DFT results

spinel cadmium selenochromite (Fd-3m)
functional: HSEsol
atomic volume: 21.8 Å³/atom
lab value: volume 22.07 Å³/atom (diffraction)

RbInS2 (C2/c)
functional: vdW-DF2
atomic volume: 32.2 Å³/atom
lab value: volume 29.33 Å³/atom (diffraction)

Ir1 Zr1 (Pm-3m)
functional: hybrid DFT (HSE06)
atomic volume: 17.7 Å³/atom
lab value: volume 18.26 Å³/atom (diffraction)

Ba2 Cu3 Na1 S5 (C2/m)
functional: DFT (PBE)
atomic volume: 21.7 Å³/atom
lab value: volume 21.35 Å³/atom (293 K, diffraction)

In1 P1 S4 (I-4)
functional: DFT (PBE)
atomic volume: 26.2 Å³/atom
lab value: volume 23.87 Å³/atom (diffraction)

NaCl-type sodium iodide
functional: DFT (r2SCAN)
atomic volume: 33.9 Å³/atom
lab value: volume 33.90 Å³/atom (diffraction)

delta-caesium lead triiodide (Pnma)
functional: r²SCAN-L
atomic volume: 46.2 Å³/atom
lab value: volume 44.51 Å³/atom (295 K, diffraction)

ordered In0.5Al0.5P (I-42d)
functional: RPBE
atomic volume: 24.0 Å³/atom